Simulation summary

GdKO2 (space group R-3m) by HSE06 hybrid DFT -> maximum site-projected spin moment 6.843 μB
ScMn2 (space group Fd-3m) by GGA-PBEsol (remark: doubtful) -> maximum site-projected spin moment 0.189 μB
PtSe3TeV (space group Cm), (100) biaxial strain, ε = +3% by rev-vdW-DF2 -> maximum site-projected spin moment 1.141 μB, total energy per atom referenced to zero strain 10.96 meV atom⁻¹, ⟨σ∥⟩ (tension positive) 2.852 GPa
DyMg3 (space group Fm-3m) by GGA-PBEsol (remark: not the ground state) -> maximum site-projected spin moment 4.593 μB
U3ReO12 (space group Im-3m), +2.25% biaxial strain in the (110) plane, other dimensions held by GGA-PBEsol -> maximum site-projected spin moment 0.209 μB, total energy per atom referenced to zero strain 17.63 meV atom⁻¹, ⟨σ∥⟩ (tension positive) 6.830 GPa
Hg2Mn4S5Se (space group P3m1) by r2SCAN meta-GGA -> maximum site-projected spin moment 4.482 μB
F6MoSb (space group R-3) by GGA-PBEsol -> maximum site-projected spin moment 2.454 μB, median energy of optical excitations 7.197 eV, hole effective mass (harmonic mean over directions) 3.332 m_0
CsIrO4Rb2 (space group I-4m2) by GGA-PBEsol -> maximum site-projected spin moment 0.938 μB
MgMnMo2O8 (space group P2), (010) biaxial strain, ε = +0.5% by HSE06 hybrid DFT -> maximum site-projected spin moment 4.545 μB, total energy per atom referenced to zero strain 0.355 meV atom⁻¹, ⟨σ∥⟩ (tension positive) 1.295 GPa
K2NiPbO4 (space group P2/m), spins alternating (010) planes by HISS -> maximum site-projected spin moment 1.781 μB
CdCoSe2 (space group P-4m2) by optB88-vdW (remark: not the ground state) -> maximum site-projected spin moment 2.324 μB
C8H24N6NiO4 (space group P-1) by rVV10 -> maximum site-projected spin moment 1.476 μB
Cs3F6Ti (space group I4/mmm) by GGA-PBEsol -> maximum site-projected spin moment 0.886 μB
MoVS2Se2 (space group P-6m2) by HSEsol -> maximum site-projected spin moment 1.163 μB
Cu3O4Pb (space group Pc) by HSE06 hybrid DFT -> maximum site-projected spin moment 0.607 μB
Mn3In2Si (space group Cmmm) by DFT-LDA (remark: doubtful: the cells may differ in a second way, such as a distortion that only some of them made, so their differences needn't come from the stated change) -> maximum site-projected spin moment 2.812 μB
Mg2MnPN4 (space group Fmm2) by HSE06 hybrid DFT -> maximum site-projected spin moment 3.496 μB
Cr5NiS8 (space group P2/m) by HSE06 hybrid DFT (remark: doubtful) -> maximum site-projected spin moment 3.451 μB
MgO10P2V2 (space group C2/m) by r2SCAN meta-GGA -> maximum site-projected spin moment 1.042 μB
MoS4Tl4 (space group P-43m) by DFT-LDA (remark: doubtful) -> maximum site-projected spin moment 0.000 μB
Ca3NiO4 (space group R-3c) by HSE06 hybrid DFT -> maximum site-projected spin moment 1.476 μB
neptunium trihydride (NpH3) (space group P-3m1) by DFT-LDA (remark: doubtful: the result may have an error that comes from the set-up or the analysis) -> maximum site-projected spin moment 2.684 μB
Ga5PtU (space group P4/mmm) by TM (remark: not the ground state; doubtful) -> maximum site-projected spin moment 1.389 μB [measured: ordered moment = 0.25 μB (for U)]
Ga2Mn2S5 (space group P-3m1), collinear AFM, moments changing sign from one (11-20) plane to the next by r²SCAN+rVV10 -> maximum site-projected spin moment 4.398 μB, energy difference ΔE with respect to the ferromagnetically initialised state -21.31 meV per Mn atom